With r²SCAN, we obtain for Cs3V13O28F12 [I-43m] a magnetic moment of 0.0 μB/atom.
Calculations on the RbBaBiTeO₆(210) surface [F4̄3m] with r2SCAN+rVV10 yield a surface energy of 1.0 J/m2.
Calculations on the Li₃SiSe₄(13̄2) surface [P1̄] with r2SCAN+rVV10 (remark: perhaps lowered by a distortion) yield a surface energy of 0.3 J/m2.
With the study of a defect (r2SCAN, against HSE06's band edges), we obtain for interstitial H in CaAl2Si2As2 [R-3m] a defect's formation energy in mid-gap, under the growth that favours it of 1.19 eV.
Calculations on Sc₅Ta₆N₁₂ [R3̄m] with GGA-PBEsol yield a volume of 10 Å³/atom.
With r²SCAN, we obtain for Pd₂₁PtGe₈Te₆ [Cm] a magnetic moment of 0.0 μB/atom.
Measurements on CsBH4 (Fm-3m) find a formation enthalpy of -63 kcal/mol, or -0.455 eV/atom. Calculations on cesium borohydride [F4̄3m] with r2SCAN+rVV10 yield a formation energy of -0.5 eV/atom.
Calculations on AuZn₇Al₇SnP₈S₈ [R3m] with r2SCANh yield a calculated band gap with spin-orbit coupling of 1.79 eV, a density of 3.72 g/cm³ and an energy above competing phases of 46 meV/atom.
With DD-r2SCANH with spin-orbit coupling, we obtain for Y₂(AsO₄)(PO₄) [I4̄m2] a calculated band gap of 8.3 eV.
With HSE, we obtain for Cs₂Cu₂MgI₆ [P2₁/m] a calculated band gap of 3.3 eV.
As measured, SrB4O7 (Pmn21) has a volume of 8.37 Å³/atom (diffraction). Calculations on strontium tetraborate [P2₁2₁2] with r²SCAN yield a volume of 8 Å³/atom.
With r²SCAN, we obtain for the Cu₂GaS₃(111) surface [Fdd2] (remark: on the CuS side of (111), with the saddle 0.26 eV below the gas) a barrier to splitting gaseous H2O in r2SCAN of 0.00 eV.
Calculations on BaMgSbCl [R-3m] with r2SCAN+rVV10 yield a volume of 32 Å³/atom.
With r²SCAN, we obtain for SrCu7Mn4Ge4PSe15 [P1] a formation energy of -0.5 eV/atom.
With r²SCAN, we obtain for Be₈PbGe₇P₁₆ [P4̄] a shear modulus of 67 GPa and a Young's modulus of 159 GPa.
Calculations on Co2Ni3 [P4132] with r²SCAN yield a magnetic moment of 1.2 μB/atom.
Calculations on the (11-1) surface of AgBi2NbTe2O10 [P-1] with r²SCAN yield a surface energy of 0.4 J/m2.
Calculations on Mn₂Fe₃NiSi₂ [P4₂/nnm] with r²SCAN yield a density of 7.37 g/cm³, an energy above competing phases of 99 meV/atom, a cohesive energy of 4.54 eV/atom and a states at Fermi level of 0.51 per eV per atom.
Calculations on the Ca₇Sc₂O₁₀(120) surface [P1̄] with r²SCAN yield a surface energy of 0.8 J/m2.
With r²SCAN, we obtain for ThCu4Zn [P63mc] a formation energy of -0.2 eV/atom.
Calculations on pyrochlore In₂Ru₂O₇ with HSE yield a calculated least direct gap of 1.91 eV and a calculated band gap with spin-orbit coupling of 1.58 eV.
Calculations on Ba₂Y₂O₅ [C2/m] with r²SCAN yield a shear modulus of 44 GPa and a Young's modulus of 116 GPa.
With r2SCAN+D4, we obtain for GeSi₄H₂ [P3m1] a magnetic moment of 0.0 μB/atom.
Calculations on Be₂HfN₂ [P6₃/mmc] with r²SCAN yield a density of 8.82 g/cm³, an energy above competing phases of 179 meV/atom and a cohesive energy of 5.94 eV/atom.
With r²SCAN, we obtain for the (211) surface of Ca6GeO8 [Fm-3m] a surface energy of 1.4 J/m2.
Calculations on AuTi15O32 [P-1] with r²SCAN yield a largest atomic moment of 0.36 μB, a magnetisation of 0.00 T and a lead of parallel spins over the best other order of -3 meV per magnetic atom.
Calculations on CeHf2N4 [Cmcm] with r²SCAN yield a shear modulus of 122 GPa and a Young's modulus of 309 GPa.
With r²SCAN, we obtain for Ni₈AuSn₄Te₈ [P6₃/mmc] a density of 8.10 g/cm³, an energy above competing phases of 24 meV/atom, a cohesive energy of 3.63 eV/atom and a states at Fermi level of 0.59 per eV per atom.
Calculations on BaZn2O3 [Immm] with r²SCAN yield a bulk modulus of 128 GPa.
Calculations on Mo7S13 [Pmma] with r2SCAN+D4 yield a magnetic moment of 0.0 μB/atom.
With r²SCAN, we obtain for Sc₂NiAs [Pmmn] a shear modulus of 42 GPa and a Young's modulus of 108 GPa.
Calculations on YAg₄SnSb₂Te₈ [C2/m] with r²SCAN yield a magnetic moment of 0.0 μB/atom.